Computed values

## tetragonal TlAlCu2Se4 [I-4, #82]
HSE12s results
calculated electronic band gap: 0.87 eV

## monoclinic Al2RbCsS4 [C2, #5]
vdW-DF2 results
calculated electronic band gap: 2.98 eV

## orthorhombic WMn3B8 [Fmmm, #69]
HISS results
remark: doubtful: the cell and its end members may not have kept one structure
ΔE_mix vs. P6/mmm MnB2 and P6/mmm WB2: -82.88 meV atom⁻¹

## K2NiF4-type C2S, +1% biaxial strain in the (100) plane
rigid-ion Morse (force field) results
lowest zone-centre optic mode frequency (negative when imaginary): 181.8 cm-1

## cubic GaCa3O [Pm-3m, #221], -1.6% biaxial strain in the (001) plane
DFT (r2SCAN) results
minimum distance from Ga to its nearest neighbors: 3.322 angstrom

## MgCd7S8 [P3m1]
DFT (r2SCAN) results
lowest zone-centre optic mode frequency (negative when imaginary): 40.71 cm-1
average lattice thermal conductivity at 300 K: 8.283 W m⁻¹ K⁻¹
lattice thermal conductivity perpendicular to the c axis at 300 K: 8.104 W m⁻¹ K⁻¹
lattice thermal conductivity parallel to c (300 K): 8.641 W m⁻¹ K⁻¹
orientation-averaged phonon thermal conductivity at 300 K for isotopically pure material: 8.512 W m⁻¹ K⁻¹

## La2GeMoO8 [I-4]
LC-ωPBE results
calculated electronic band gap: 9.84 eV

## tetragonal Al5GaP6 [P-4m2, #115], at 4 GPa
DFT (PBEsol) results
remark: without LO-TO splitting
highest phonon wavenumber at q = 0 (without LO–TO splitting): 499 cm-1

## MoSi2-type Ti2Pd [I4/mmm]
DFT (PBEsol) results
bulk modulus K: 156 GPa

## triclinic WNb4 [P-1, #2]
DFT (r2SCAN) results
near-Fermi-level density of states (DOS, window half-width ≈ 0.4 eV): 1.114 states/eV per atom
Γ-point frequency of the computational cell's topmost phonon branch: 221.8 cm-1

## alpha-PbO2-type germania [Pbcn, #60]
HSE06+BSE results
refractive index at λ = 589 nm from the Bethe–Salpeter equation: 2.019
observed: GeO2 (crystalline, 4-coordinated Ge, P3121): refractive index 1.708 (at 589 nm, mean over crystal directions if anisotropic)

## Be3CdSe2Te2 [Fmm2]
DFT (r2SCAN) results
heat of formation: -0.61 eV per atom

## orthorhombic Al3PtTi2 [Cmmm, #65]
PET-OMat-S (machine-learned potential) results
shear modulus (VRH average): 69.06 GPa
aggregate Young's modulus Y (VRH): 175.6 GPa
isotropic Poisson ratio (VRH): 0.272
longitudinal acoustic velocity (polycrystalline average): 5.771 km s⁻¹
S-wave velocity of the polycrystalline material: 3.232 km s⁻¹
θD^el: 429.0 K

## monoclinic Nb2AsP [Cm, #8]
r2SCAN+rVV10 results
mean atomic volume: 16.7 Å³/atom

## orthorhombic Ni9Mo2Ti [Fmmm, #69]
EAM (force field) results
lowest zone-centre optic mode frequency (negative when imaginary): -72.55 cm-1

## KAgC2 [P4/mmm]
SevenNet-l3i5 (machine-learned potential) results
heat of formation: 0.28 eV per atom

## tetragonal AuPtNb2 [P4/mmm, #123]
DFT (LDA) results
remark: doubtful
near-Fermi-level density of states (DOS, window half-width ≈ 0.2 eV): 0.691 states/eV per atom
average Fermi velocity: 4.557 10⁵ m/s

## tetragonal Al3PtLa [I4mm, #107]
DFT (LDA) results
heat of formation: -0.85 eV per atom

## cubic GaAl3Au4Mg4 [P-43m, #215]
SCAN results
remark: doubtful: it includes the strain energy of another functional's geometry
ΔE_mix vs. F-43m MgAuGa and F-43m MgAuAl: -0.911 meV atom⁻¹

## monoclinic AuAg2Cs3Cl6 [C2/m, #12]
RS-DDH results
calculated electronic band gap: 7.19 eV

## tetragonal CuZr3Mg2 [P4/mmm, #123]
DFT (LDA) results
remark: doubtful: it includes the strain energy of another functional's geometry
heat of formation: 0.03 eV per atom

## monoclinic Cs3At2IBr3Cl3 [Cm, #8]
PET-MAD-S 1.6+D3(BJ) (machine-learned potential) results
shear modulus (VRH average): 6.38 GPa
aggregate Young's modulus Y (VRH): 16.09 GPa
isotropic Poisson ratio (VRH): 0.261
longitudinal acoustic velocity (polycrystalline average): 2.056 km s⁻¹
S-wave velocity of the polycrystalline material: 1.169 km s⁻¹
θD^el: 114.8 K

## tetragonal LiAg9 [P4/mmm, #123]
DFT (PBEsol) results
bulk modulus K: 92 GPa

## tetragonal Pt2TiSc [P4/mmm, #123]
DFT (PBEsol) results
near-Fermi-level density of states (DOS, window half-width ≈ 0.2 eV): 1.027 states/eV per atom
average Fermi velocity: 3.601 10⁵ m/s
isotropically averaged Drude plasma energy: 5.215 eV
intraband plasma frequency ωp (E ∥ ab): 6.023 eV
intraband plasma energy for polarisation parallel to the c axis: 3.006 eV
ρ × λ (directional average): 8.193 10⁻¹⁶ Ω m²

## orthorhombic MoTaAs2 [Imm2, #44], -1% biaxial strain in the (100) plane
PET-OMAD-S (machine-learned potential) results
mean atomic volume: 16.3 Å³/atom

## tetragonal Bi2O2Te (bismuth oxytelluride) [I4/mmm, #139], +1% uniaxial strain along [001]
DFT (r2SCAN) results
E_strain: 0.564 meV atom⁻¹
axial stress under uniaxial loading (tensile positive): 0.860 GPa

## tetragonal CdPb6Se7 [I4/mmm, #139], +1% biaxial strain in the (110) plane
hybrid DFT (HSE06) results
calculated electronic band gap: 1.02 eV

## tetragonal ZnCoY2C [P4/mmm, #123]
LDA (VWN) results
near-Fermi-level density of states (DOS, window half-width ≈ 0.2 eV): 0.625 states/eV per atom

## orthorhombic Zn3AuIr2 [Cmmm, #65]
hybrid DFT (HSE06) results
heat of formation: -0.29 eV per atom

## hexagonal AuCaSb [P63mc, #186]
DFT (r2SCAN) results
remark: without LO-TO splitting
highest phonon wavenumber at q = 0 (without LO–TO splitting): 211 cm-1

## tetragonal CdS (cadmium sulphide) [I4/m, #87]
CAM-B3LYP results
remark: without LO-TO splitting
highest phonon wavenumber at q = 0 (without LO–TO splitting): 346 cm-1
observed: CdS (F-43m): highest zone-centre phonon 246 cm⁻¹ (film, 4.1 nm, 100 K, in situ resonant Raman)

## tetragonal Cd2La3 [I4/mmm, #139]
hybrid DFT (HSE06) results
mean atomic volume: 32.5 Å³/atom